Computed values

Q: What does r²SCAN+rVV10 give for Y2CuZnSb2O2 (P-4m2)?
A: The V/N is 19 Å³/atom.

Task: estimate the N12 result for NaCu3O2 (sodium copper oxide) (P2).
Answer: V/N 14 Å³/atom

Q: What does GGA-PBEsol give for Sc2Al3Ge (R-3m)?
A: The V/N is 17 Å³/atom.

Task: estimate the GGA-PBEsol result for intermetallic TiIr7 (Fm-3m) (under biaxial strain of -1% in the (001) plane).
Answer: V/N 14 Å³/atom

Task: estimate the r²SCAN result for ordered Sr0.8Ba0.2S (I4/mmm).
Answer: V/N 29 Å³/atom

Q: What does GGA-PBEsol give for RbLiPtF6 (rubidium lithium platinum fluoride) (P312)?
A: The V/N is 17 Å³/atom.

Task: estimate the r²SCAN+rVV10 result for BaAuGa3 (I4mm).
Answer: V/N 22 Å³/atom

Q: What does rMS-RPBEl give for Cd2InN (cadmium indium nitride) (P63/mmc)?
A: The V/N is 20 Å³/atom.

Experimentally, Si (Ia-3) at ambient pressure has a volume of 18.26 Å³/atom (diffraction).
Task: estimate the MS0 result for BC8 elemental silicon (under 4.5 GPa).
Answer: V/N 17 Å³/atom

Task: estimate the PET-OMat-S (machine-learned potential) result for Li2NaInCl6 (lithium sodium indium chloride) (R3) (under biaxial strain of -1.6% in the (10-10) plane).
Answer: V/N 22 Å³/atom

Task: estimate the vdW-DF-cx result for intermetallic CaZnAl6 (P4/mmm).
Answer: V/N 20 Å³/atom

Task: estimate the LDA result for AuTlBr4 (C2/m) (-0.75% biaxial strain in the (010) plane).
Answer: V/N 29 Å³/atom

Experiment gives unstrained ZnO (P63mc) a volume of 11.80 Å³/atom (diffraction).
Task: estimate the PET-OMAD-S (machine-learned potential) result for ZnO (F-43m) (-2.4% uniaxial strain along [001]).
Answer: V/N 12 Å³/atom

Experiment gives AgInS2 (R-3m) a volume of 19.76 Å³/atom (diffraction).
Q: What does PBEsol+D3(BJ) give for AIS (P-4m2)?
A: The V/N is 23 Å³/atom.

In the lab, La3InS6 (P21212) shows a volume of 24.05 Å³/atom (diffraction).
Q: What does r²SCAN give for La3InS6 (R3)?
A: The V/N is 28 Å³/atom.

Q: What does r²SCAN give for CsRbAu2Te2Se4 (C2)?
A: The V/N is 34 Å³/atom.

Task: estimate the r²SCAN result for Ba2AgCuTe2F2 (P-4m2) (under 4 GPa).
Answer: V/N 22 Å³/atom

Task: estimate the MACE-MPA-0 (machine-learned potential) result for HfV2N (hafnium vanadium nitride) (P4/nmm).
Answer: V/N 13 Å³/atom

Q: What does PET-MAD-S 1.6 (machine-learned potential) give for Y2Ga2AlSb5 (yttrium gallium aluminum antimonide) (R3m)?
A: The V/N is 34 Å³/atom.

Task: estimate the GGA-PBEsol result for Ba2TiS2Te2 (I4/mmm).
Answer: V/N 28 Å³/atom

Task: estimate the r²SCAN+D3(BJ)-ATM+SOC result for intermetallic Pt8Pd (I4/mmm).
Answer: V/N 15 Å³/atom

Q: What does GGA-PBEsol give for Cu4Zn2SiGeS8 (Pm)?
A: The V/N is 18 Å³/atom.

Task: estimate the HISS+SOC result for MgCu2Se2 (magnesium copper selenide) (P-3m1).
Answer: V/N 18 Å³/atom

Q: What does PET-OMat-S (machine-learned potential) give for intermetallic Mo2RuNi (I4/mmm)?
A: The V/N is 14 Å³/atom.

Task: estimate the PET-MAD-S 1.6 (machine-learned potential) result for intermetallic TiAuGa2 (P4/mmm).
Answer: V/N 16 Å³/atom

Measurements on Pt3Ag (Pm-3m) find a volume of 14.83 Å³/atom (diffraction).
Q: What does rev-vdW-DF2 give for L12 Pt3Ag (Pm-3m)?
A: The V/N is 16 Å³/atom.

Task: estimate the r²SCAN result for CaRhNiSi2 (calcium rhodium nickel silicide) (I-4m2) (-1.2% [110] uniaxial strain).
Answer: V/N 16 Å³/atom

Q: What does GGA-PBEsol give for YScSbAsO8 (I-4m2)?
A: The V/N is 13 Å³/atom.

When BN (P63/mmc) is measured, the volume is 9.04 Å³/atom (diffraction).
Q: What does LDA give for h-boron nitride (P63/mmc)?
A: The V/N is 9 Å³/atom.

Task: estimate the LDA result for GeSb2S2Te2 (R3m).
Answer: V/N 26 Å³/atom

Task: estimate the r²SCAN result for InGa3P3As (R3m).
Answer: V/N 22 Å³/atom

Q: What does r²SCAN give for intermetallic Ti2NbV2Fe (C2/m) (under biaxial strain of -1.5% in the (100) plane)?
A: The V/N is 15 Å³/atom.